Computed values

Task: estimate the r2SCAN meta-GGA result for B$_2$NAs (space group R3m, rhombohedral) (with the lattice vectors of B$_2$NP).
Answer: lowest optical phonon at the zone centre (negative if imaginary) 122.2 cm⁻¹

Q: What does r2SCAN+rVV10 give for Rh$_2$Au$_3$ (space group I4/mmm, tetragonal)?
A: The density of states within about 0.2 eV of the Fermi level is 0.830 states/eV per atom, the spin polarisation near the Fermi level is -48.53 % and the largest spin moment on one atom is 0.929 μB.

Task: estimate the DFT-LDA result for Mg$_4$RhCu$_3$ (space group P4/mmm, tetragonal).
Answer: density of states within about 0.2 eV of the Fermi level 0.415 states/eV per atom

Task: estimate the DFT (PBEsol) result for Nb3Ir (space group Pm-3n).
Answer: volume 16.7 Å³/atom
As measured, it has a volume of 16.92 Å³/atom (diffraction).

Task: estimate the N12 result for TaNb$_2$Mo$_3$Al$_2$ (space group C2, monoclinic).
Answer: computed band gap 0.00 eV

Task: estimate the r2SCAN meta-GGA result for BaAlGaSe$_4$ (space group Ama2, orthorhombic) (uniaxial [001] strain of -1.5%).
Answer: lowest optical phonon at the zone centre (negative if imaginary) 33.02 cm⁻¹, mean electronic relative permittivity 5.018 and long-wavelength refractive index (mean over directions) 2.240

Task: estimate the DFT (PBEsol) result for Ta$_4$Mo$_5$ (space group P$\bar{3}$m1, trigonal).
Answer: bulk modulus 250 GPa

Task: estimate the DFT (PBEsol) result for W$_3$VN$_4$ (space group P3m1, trigonal).
Answer: energy of formation -0.41 eV/atom

Q: What does PBEsol+DMFT give for KNbS2 (space group P-6m2)?
A: The largest lasting moment of a d shell in the paramagnet is 0.000 μB and the largest instantaneous moment of a d shell is 1.659 μB.

Q: What does DFT-LDA give for Ga$_3$AlSb$_4$ (space group Amm2, orthorhombic) (uniaxial [001] strain of +2.4%) (remark: without LO-TO splitting)?
A: The top optical phonon is 327 cm-1.

Task: estimate the TM result for HgZn$_4$Te$_5$ (space group R3m, rhombohedral).
Answer: hole mass (harmonic mean over directions) 0.207 m_e

Q: What does HSE06 hybrid DFT give for K$_2$PbBiSb (space group Ima2, orthorhombic)?
A: The energy of formation is -0.27 eV/atom.

Q: What does SevenNet-0 (machine-learned potential) give for CaLa2Hg3 (space group P4/mmm)?
A: The bulk modulus is 43 GPa.

Q: What does HSE06 hybrid DFT give for AlB2-type TiB$_2$ (space group P6/mmm, hexagonal) ((10$\bar{1}$0) plane strained biaxially by +2.4%, remaining dimensions unchanged)?
A: The density of states within about 0.2 eV of the Fermi level is 0.107 states/eV per atom, the energy relative to the unstrained cell is 20.09 meV/atom and the mean in-plane stress, positive in tension is 15.16 GPa.

Q: What does r2SCAN+D3(BJ) give for Na$_2$PtI$_6$ (space group R$\bar{3}$, rhombohedral) (uniaxial [11$\bar{2}$0] strain of -1.5%)?
A: The energy relative to the unstrained cell is 0.540 meV/atom and the uniaxial stress, positive in tension is -0.332 GPa.

Q: What does DFT (PBEsol) give for KCd$_2$BO$_3$BrCl (space group R3, rhombohedral) (with the lattice vectors of RbCd$_2$BO$_3$BrCl) (remark: without LO-TO splitting)?
A: The top optical phonon is 1222 cm-1.

Q: What does optB88-vdW give for AlCu3 (space group R-3m)?
A: The density of states within about 0.4 eV of the Fermi level is 0.297 states/eV per atom.

Task: estimate the SevenNet-0 (machine-learned potential) result for Na3Au2I (space group P4/mmm).
Answer: energy of formation -0.56 eV/atom

Q: What does HSE06 hybrid DFT give for AgSeO3 (space group P21/m)?
A: The shortest distance from O to its first shell of neighbours is 1.646 Å and the longest distance from O to its first shell of neighbours is 1.884 Å.

Task: estimate the r2SCAN meta-GGA result for KLi$_2$SbSeS$_3$ (space group Cm, monoclinic).
Answer: mean electron mass 0.67 m_e

Q: What does r2SCAN meta-GGA give for Ra2SrS3 (space group Immm)?
A: The energy of formation is -2.32 eV/atom.

Q: What does PET-MAD-S 1.6 (machine-learned potential) give for Zn$_5$S$_2$Se$_2$Te (space group Imm2, orthorhombic)?
A: The energy of formation is -0.85 eV/atom.

Q: What does DFT (PBEsol) give for Ga$_5$AlN$_6$ (space group Cmmm, orthorhombic) ((001) biaxial strain, ε = -2%)?
A: The energy relative to the unstrained cell is 9.651 meV/atom and the mean in-plane stress, positive in tension is -8.785 GPa.

Q: What does LDA+SOC give for Fr2KH3 (space group I4/mmm)?
A: The bulk modulus is 13 GPa.